Computed values

DFT-PBEsol predicts that HfZrSi2 in Pmn21, #31 has a DOS near EF (about ±0.4 eV) of 0.291 states/eV per atom. DFT-PBEsol gives neutral O in an interstitial position in Mo6InAs in Pm-3, #200 (32 atoms per supercell) a DOS near EF (about ±0.4 eV) of 0.568 states/eV per atom. SCAN predicts that an ultrathin sheet of 2H-MoTe2 in P63/mmc, #194 (2-layer slab) has a calculated smallest direct gap of 1.172 eV. Experiment gives bulk MoTe2 (P63/mmc) a smallest direct gap of 1.03 eV (room-temperature photoluminescence). DFT-PBE gives Na substituting for Sr in PbSrTi2O6 in P4mm, #99 (on 1 of 4 sublattice sites) a calculated largest Eg near the Fermi energy of 1.768 eV and a calculated electronic gap between occupied and empty levels of 0.000 eV. Experiment gives Pb0.5Sr0.5TiO3 (alloy) an optical gap of 3.55 eV (film). DFT-PBEsol gives HfTi2N3 in R32, #155 a calculated Eg of 0.00 eV. DFT-r2SCAN predicts that a neutral Sc vacancy in rock-salt ScC in Fm-3m (54-atom cell) has a DOS near EF (about ±0.4 eV) of 0.680 states/eV per atom. DFT-PBE gives the (101) surface plane of Co2NiSi6 in I4/mmm, #139 (7.4 Å thick layer) a surface energy of 1.56 J/m2. MACE-MPA-0 (machine-learned potential) gives the (110) surface plane of NaNO2 in Imm2, #44 (6.1 Å thick layer) a surface energy of 0.18 J/m2. DFT-PBE gives a thin film exposing the (110) face of NiZn (~12 Å thick) a unit-cell edge length a of 3.283 Å, a lattice constant b of 3.839 Å, a mean nearest-neighbor separation of 2.496 Å and a thickness t measured between outermost atomic centres of 9.786 Å. PBE+D3(BJ) predicts that Ga2Al6SiN7 in Pm, #6 (well-separated dopants) (remark: doubtful: it includes the strain energy of another functional's geometry) has a binding energy Eb of the defect pair (negative for attraction) of -0.988 eV. DFT-r2SCAN gives the (010) surface plane of Cd3SSe2 in Imm2, #44 (19.1 Å thick layer) an E_vac − E_CBM of 4.54 eV. DFT-PBEsol predicts that a neutral N-site vacancy (next to 2 In and 4 Sc) in Sc2In2AlN5 in C2/m, #12 (30 atoms per supercell) (remark: doubtful) has a cell spin magnetic moment of 0.331 μB and a maximum atom-resolved spin moment of 0.033 μB. DFT-PBEsol predicts that La2NiO4 in Fmmm has a V/N of 13.9 A^3/atom. When La2NiO4 (Cmce) is measured, the volume is 13.46 Å³/atom (diffraction). DFT (LDA) gives a sheet of r-BN in R3m (2 layers) a hole effective mass mh* harmonically averaged over directions of 1.344 mₑ. DFT-PBEsol predicts that Sn substituting for In in HgIn in R-3m, #166 (+2.4% (0001) epitaxial strain, dopant fraction 1/16) has a DOS near EF (about ±0.4 eV) of 0.429 states/eV per atom. PW91 predicts that a neutral C-on-N antisite in Hf2CN in R-3m (28-atom cell) has a DOS near EF (about ±0.4 eV) of 0.220 states/eV per atom. r2SCAN+SOC predicts that the (001) surface of HfTiN2 in Pmmn (18.7 Å film) has a work function φ of 3.69 eV. PBE+D3 predicts that an ultrathin sheet of Sb2Te3 in R-3m, #166 (3-layer slab) has an E_vac − E_VBM of 3.72 eV. DFT-r2SCAN predicts that the (11-20) surface of In2Ga3PAs4 in R3m (8.2 Å film) has an E_vac − E_CBM of 3.85 eV. PBE+D3(BJ) predicts that Sb substituting for Te (site 5 of 5) in W2Mo2Te5Se3 in Cm (20% Sb) has a unit-cell edge length a of 27.26 Å, a lattice constant b of 3.371 Å, a lattice constant c of 5.912 Å, an average of the 3 shortest interatomic distances from the doping site of 2.779 Å and a ΔV_atom/V_atom of -1.864 %. DFT-PBE predicts that the (10-10) surface plane of Mg4PBr5 in P-62m, #189 (13.6 Å thick layer) has a surface energy of 0.08 J/m2. r2SCAN+SOC predicts that As substituting for S in PtS in P42/mmc (under -0.75% of biaxial strain in the (001) plane, 1 in 16) (remark: doubtful: it includes the strain energy of another functional's geometry) has a substitution energy E_sub of 1.26 eV. DFT (LDA) gives an ultrathin sheet of Ge2SeTe in P21/m, #11 (layer number N = 1) an E_vac − E_CBM of 3.82 eV. DFT-PBEsol gives a neutral Ni-site vacancy (site 1 of 2) in MnNi3F8 in P2/m, #10 (24 atoms per supercell) (remark: doubtful: the moment doesn't fit the electron count, so bands are partly filled on this k-mesh) a cell spin magnetic moment of 6.654 μB and a maximum atom-resolved spin moment of 3.868 μB.